Calculated properties

With AM05, we obtain for PbZnSSe (R3m, no. 160) a lowest ω_opt(Γ) (< 0 if imaginary) of 45.16 1/cm.
With r2SCAN meta-GGA, we obtain for AlIn5P6 (Cm, no. 8) (+1.5% strain applied along the [001] axis) an electron effective mass of 0.10 mₑ.
Calculations on Li5AgCl6 (C2/m) (-2% biaxial strain in the (010) plane) with DFT-LDA yield a cell parameter a of 18.26 Å, a cell length b of 3.626 Å, a c-axis lattice parameter of 6.081 Å, a density of 3.106 g cm⁻³, an average distance from each atom to its closest neighbor of 2.463 Å and a d_min(Cl–first shell) of 2.427 Å.
Calculations on GeSi2O6 (C222, no. 21) (-0.8% (001) biaxial strain) with PET-MAD-S 1.6 (machine-learned potential) yield an average volume per atom of 14.4 Å³/atom.
With r2SCAN+rVV10, we obtain for HfSnO4 (P-421m, no. 113) (+1.5% strain applied along the [110] axis) an electron effective mass of 0.41 mₑ.
With HSE06@PBE, we obtain for SnGe3Se2S2 (Pm, no. 6) a theoretical bandgap of 1.29 eV.
With DFT-LDA, we obtain for BiCuTe2 (P-4m2, no. 115) an electronic density of states near the Fermi level (within about 0.2 eV) of 0.080 states/eV per atom.
Calculations on KCrF3 (Pm-3m) with DFT (PBEsol) yield an electronic density of states near the Fermi level (within about 0.2 eV) of 0.183 states/eV per atom, a spin polarisation near the Fermi level of 100 % and a largest on-site spin moment of 3.695 μB. In the lab, KCrF3 (C2/m) shows an ordered moment of 3.34 μB (for Cr, at 10 K, by neutron diffraction, on a polycrystal).
Calculations on CsCl-type MgAu with r2SCAN meta-GGA yield an electronic density of states near the Fermi level (within about 0.2 eV) of 0.259 states/eV per atom, an average band velocity magnitude at EF of 13.64 10⁵ m/s, a G_VRH of 33.12 GPa, a VRH Young's modulus of 88.70 GPa, a C11 of 111.6 GPa and a C12 of 82.01 GPa.
With SevenNet-l3i5 (machine-learned potential), we obtain for CdFe5O8 (F-43m, no. 216) an average volume per atom of 11.9 Å³/atom.
Calculations on K2GeF6 (P-3m1, no. 164) (under uniaxial strain of +1.5% in the [0001] direction, other dimensions fixed) with DFT (PBEsol) yield a ΔE vs. the undeformed cell of -0.033 meV per atom and an applied uniaxial stress (σ > 0 for tension) of 0.646 GPa.
With r2SCAN+rVV10, we obtain for Hf3ZrS6Se2 (Pm) (+4.5% biaxial strain in the (001) plane, other dimensions held) a directional harmonic mean hole mass ⟨1/mh*⟩⁻¹ of 0.748 mₑ.
With MEAM (force field), we obtain for Fe2Ni (I4/mmm, no. 139) a lowest ω_opt(Γ) (< 0 if imaginary) of 166.8 1/cm.
Calculations on NiNaTeO4 (Imma, no. 74) with PBE+U yield a net spin moment of 0.00 Bohr magnetons per atom.
With DFT (PBE), we obtain for Y2La4O9 (R3, no. 146) an electron effective mass of 1.15 mₑ.
With DFT (PBEsol), we obtain for CoMn2O3 (Immm, no. 71) (-1.6% (001) biaxial strain) an average volume per atom of 9.6 Å³/atom.
Calculations on NbCrS4 (P-6m2, no. 187) (-1% (0001) biaxial strain) with rev-vdW-DF2 (remark: doubtful) yield an average volume per atom of 17.6 Å³/atom.
Calculations on Ru (Fm-3m) with DFT (PBE) yield an average volume per atom of 13.8 Å³/atom. Experimentally, Ru (P63/mmc) has a volume of 13.57 Å³/atom (diffraction).
With HSE06+D3(BJ)-ATM, we obtain for Y2InN3 (P-3m1) (at 5 GPa) a theoretical bandgap of 2.31 eV.
Calculations on AlGa2InO6 (R3, no. 146) with DFT (PBE) (remark: doubtful) yield a directional harmonic mean hole mass ⟨1/mh*⟩⁻¹ of 1.520 mₑ.
Calculations on NiAs-type MoN with DFT (PBEsol) yield an enthalpy of formation of -0.36 eV per atom. As measured, MoN (phase not stated) has a formation enthalpy of -17 kcal/mol.
Calculations on Ga2YLaO6 (P4/mmm, no. 123) (pressurized to 6 GPa) with PET-OMat-S (machine-learned potential) yield an average volume per atom of 11.3 Å³/atom.
With DFT (PBE), we obtain for HgSeWO6 (P-421m, no. 113) an electron effective mass of 1.11 mₑ.
With PBE+D3(BJ), we obtain for TiSnS4 (P-3m1) a cell parameter a of 3.531 Å, a c-axis lattice parameter of 11.35 Å, a density of 3.994 g cm⁻³, an average distance from each atom to its closest neighbor of 2.497 Å, a d_min(Ti–first shell) of 2.449 Å and a longest center-to-vertex distance in the Ti coordination polyhedron of 2.449 Å.
With PBE+D3(BJ), we obtain for Na3As-type Na3Sb an average volume per atom of 28.6 Å³/atom. Experiment gives it a volume of 29.48 Å³/atom (diffraction).
With DFT-LDA, we obtain for InTe (R3m) a bulk elastic modulus of 27 GPa. Experimentally, InTe (I4/mcm) has a bulk modulus of 28.7 GPa (high-pressure diffraction).
Calculations on Al2B3N4P (Cm) with rev-vdW-DF2 yield a theoretical bandgap of 0.36 eV.
With MACE-MPA-0 (machine-learned potential), we obtain for SnSi4Ge5 (Imm2, no. 44) a G_VRH of 35.09 GPa, a VRH Young's modulus of 89.91 GPa, a Poisson's ratio (Hill) of 0.281, an empirically predicted hardness HV of 5.299 GPa, a polycrystalline longitudinal elastic wave velocity vl of 5.179 km/s and a polycrystalline transverse sound velocity of 2.858 km/s.
With DFT (PBEsol), we obtain for LuLaO3 (P3m1, no. 156) (+2% strain applied along the [0001] axis) (remark: without LO-TO splitting) a maximum zone-center phonon frequency (no LO-TO splitting) of 508 1/cm.
Calculations on ScInAsI (P-6m2, no. 187) (with the lattice vectors of InGaAsI) with MS2 (remark: doubtful) yield an electronic density of states near the Fermi level (within about 0.2 eV) of 0.160 states/eV per atom.
Calculations on GeSiC2 (P3m1, no. 156) (-1% (0001) biaxial strain) with r2SCAN meta-GGA yield a theoretical bandgap of 1.96 eV.
With HSEsol, we obtain for B20 RuSi a theoretical direct gap Eg,dir of 0.930 eV. Experiment gives it a band gap of 0.26 eV (electrical transport).